{"formula": "Zn2Sn2SiO8", "sg": "C2/m", "case": "on the lattice of Cd2Sn2SiO8", "xc": "GGA-PBEsol", "me* [m0]": 0.25}
{"formula": "tetragonal CoRh4Ni2Cu", "sg": "P4mm, No. 99", "xc": "HSE06", "net magnetic moment μ [Bohr magnetons per atom]": 1.03}
{"formula": "tetragonal Ni2AgCuIn8", "sg": "P422, No. 89", "xc": "HSE06", "average volume per atom [Å³ per atom]": 20.0}
{"formula": "CaInF6", "sg": "Fm-3m", "case": "+1.5% biaxial strain in the (001) plane", "xc": "r²SCAN", "remark": "doubtful: the average over energy may be far from the value at the Fermi level itself, and can even change the other way", "density of states N(E) averaged over approximately EF ± 0.2 eV [states/eV per atom]": 1.763}
{"formula": "InAlPSb", "sg": "P-4m2", "case": "on the lattice of GaAlPSb", "xc": "GGA-PBEsol", "computed direct gap Eg,dir [eV]": 0.173}
{"formula": "monoclinic Co3Pt7", "sg": "C2/m, No. 12", "xc": "r2SCAN-L", "net magnetic moment μ [Bohr magnetons per atom]": 0.80}
{"formula": "Rh2O3(II)-type ferric oxide", "case": "-2.25% (100) biaxial strain, out-of-plane dimension fixed", "experiment": "unstrained Fe2O3 (R-3c): ordered moment 4.6 μB (for Fe)", "xc": "GGA-PBEsol", "density of states N(E) averaged over approximately EF ± 0.4 eV [states/eV per atom]": 0.753, "spin polarisation in the vicinity of the Fermi level [%]": -77.28, "maximum atom-resolved spin moment [Bohr magnetons]": 0.934}
{"formula": "tetragonal Zr2FeIr2CoAl2", "sg": "P-4m2, No. 115", "case": "uniaxial [001] strain of +0.5%", "xc": "r²SCAN", "average volume per atom [Å³ per atom]": 15.0}